VSnPtSe6 (Cm) (no spin) was studied in r2SCAN+D3(BJ) (remark: doubtful: it includes the strain energy of another functional's geometry), where its energy relative to the ferromagnetically initialized configuration equals 476.3 meV per V atom.
Pb4GeSe5 (I4) was studied in DFT-HSE06, where its calculated E_g (direct) equals 0.998 eV. In the lab, Pb4GeSe5 (alloy, Fm-3m) shows a band gap of 0.35 eV (300 K).
Within r2SCAN+D3(BJ), C2Cl4N3P (Cmcm) is found to have a directionally averaged hole effective mass (harmonic mean) of 1.808 m_0.
La4Rh2Cu3Au (Cm) (ε_biax = +2% in the (001) plane) was studied in DFT-PBEsol, where its electronic density of states near the Fermi level (within about 0.2 eV) equals 0.633 states/eV per atom, its E_strain equals 4.043 meV atom⁻¹ and its mean biaxial stress (tension positive) equals 1.505 GPa.
Within DFT-r2SCAN, Zr5Ge3 (P63/mcm) (at 12 GPa) is found to have a relative volume change of -7.654 %.
Heusler MnCo2Si (ε_biax = -1.2% in the (001) plane) was studied in DFT (LDA), where its calculated bandgap energy equals 0.0 eV. In the lab, unstrained MnCo2Si (full-Heusler, Fm-3m) shows a band gap of 0 eV (metallic, no gap).
MnCo4Ga3 (Pmmm) was studied in DFT-r2SCAN (remark: doubtful), where its cell parameter a equals 2.946 Å, its lattice constant b equals 3.998 Å, its c lattice constant equals 7.983 Å, its crystal density equals 8.828 g/cm^3 and its average nearest-neighbour interatomic distance equals 2.450 Å.
Ru3Ge (Fm-3m) (at the lattice parameters of Co3Ge) was studied in DFT-r2SCAN, where its electronic density of states near the Fermi level (within about 0.2 eV) equals 1.173 states/eV per atom and its mean Fermi velocity ⟨v_F⟩ equals 2.391 10⁵ m/s.
Within DFT-PBEsol, Co2Ru4Ni6Cu3 (C2/m) (uniaxially strained by -0.75% along [010]) is found to have an electronic density of states near the Fermi level (within about 0.4 eV) of 1.199 states/eV per atom, a spin polarization near the Fermi level of -13.01 %, a maximum spin magnetic moment on a single atom of 0.969 Bohr magnetons, an E_strain of 0.588 meV atom⁻¹ and a uniaxial tensile stress (negative in compression) of -2.255 GPa.
BiSbO2Se (Cmmm) (ε_biax = -0.75% in the (001) plane) was studied in DFT-r2SCAN, where its longest Bi bond length in the first coordination shell equals 2.360 Å and its strain component in the direction normal to (001) equals 0.389 %.
CdYCu4 (F-43m) was studied in PET-MAD-S 1.6 (machine-learned potential), where its minimum optical phonon frequency ω_min at the Γ point (imaginary modes negative) equals 114.6 1/cm.
W2Ti2Se3Te5 (P3m1) was studied in rev-vdW-DF2, where its cell volume per atom equals 24 Å3/atom.
O (P42/mnm) (at 3 GPa) was studied in HSE06+D3 (remark: doubtful: two programs disagree under rVV10), where its cell volume per atom equals 14 Å3/atom.
Within HSE12s, Ca2Ag2GaSn3 (Cm) (at 0.5 GPa) is found to have a cell volume per atom of 24 Å3/atom.
Within PET-OMat-S (machine-learned potential), Pd9SnPb2 (P-3m1) is found to have a ΔH_f of -0.4 eV atom⁻¹.
Within DFT-HSE06, Ca2Pt2GaSn3 (Cm) (at 1 GPa) is found to have an electronic density of states near the Fermi level (within about 0.2 eV) of 0.278 states/eV per atom.